## tetragonal lutetium nickel borocarbide (I4/mmm, No. 139)
BLYP results
second-order elastic constant C33: 282 GPa
second-order elastic constant C44: 50.5 GPa
second-order elastic constant C66: 117 GPa
lab value: C33 = 306.8 GPa (77 K, ultrasonic phase method), C44 = 59.7 GPa (77 K, ultrasonic phase method), C66 = 157.1 GPa (77 K, ultrasonic phase method)

## NaCl-type ytterbium(III) phosphide
r²SCAN results
V/N: 22.0 Å^3/atom
lab value: volume = 21.39 Å³/atom (diffraction)

## PbBrF (P4/nmm)
LAK results
theoretical E_gap: 3.08 eV

## γ-indium(II) selenide (R3m, No. 160)
PBE0 results
theoretical E_gap: 2.15 eV
lab value: band gap = 1.26 eV (γ, single crystal, 300 K, direct)

## elemental silicon, geometry: r2SCAN
QSGW results
theoretical E_gap: 1.45 eV
lab value: band gap = 1.11 eV (300 K)

## cadmium iron oxide spinel ferrite
optB88-vdW results
remark: in its own antiferromagnetic order
net spin moment: 0.00 μB/atom

## antifluorite Mg2Ge (Fm-3m)
r²SCAN+D3 results
formation enthalpy: -0.36 eV per atom
lab value: formation enthalpy = -0.355 eV/atom (least negative of the published measurements)

## tetragonal strontium iron arsenide (I4/mmm, No. 139)
PBE+U results
ω_max(Γ) with LO-TO splitting: 244 cm⁻¹

## brannerite-type magnesium metavanadate
PBE0 results
remark: it relaxed far from the starting structure
V/N: 13.2 Å^3/atom
lab value: volume = 11.28 Å³/atom (diffraction)

## antifluorite dimagnesium silicide
r²SCAN+D3 results
remark: without LO-TO splitting
maximum zone-center phonon frequency (no LO-TO splitting): 294 cm⁻¹
lab value: highest zone-centre phonon = 266.9 cm⁻¹ (300 K, infrared-active TO mode)

## helvine (Be3Mn4Si3O12S)
PBEsol results
formation enthalpy: -2.24 eV per atom

## Mn3Al2Si3O12 (Ia-3d)
PBEsol results
remark: in its own antiferromagnetic order
net spin moment: 0.00 μB/atom